When a neutral Mg-site vacancy in cubic Hf1 Mg2 O4 in Fd-3m (28-atom simulation cell) is calculated with r2SCAN+SOC, the total magnetization of the cell is 1.997 μ_B, the largest on-site spin moment is 0.364 μ_B and the largest single-atom μ_orb (magnitude) is 0.003 μ_B. We ran DFT-PBEsol on orthorhombic Ge1 Sn1 Te3 in Ima2 and found that its Debye temperature (elastic) is 164.9 K. We ran DFT-r2SCAN on monoclinic F4 K1 O2 Os1 Rb1 in Cm (remark: doubtful) and found that its average electron effective mass is 4.88 m₀. When orthorhombic Nb5 Ni1 in Cmmm is calculated with r2SCAN+rVV10, the mean atomic volume is 17 Å³ per atom. In experiments on Nb5 Ni1 (Fd-3m), the volume is 16.44 Å³/atom (diffraction).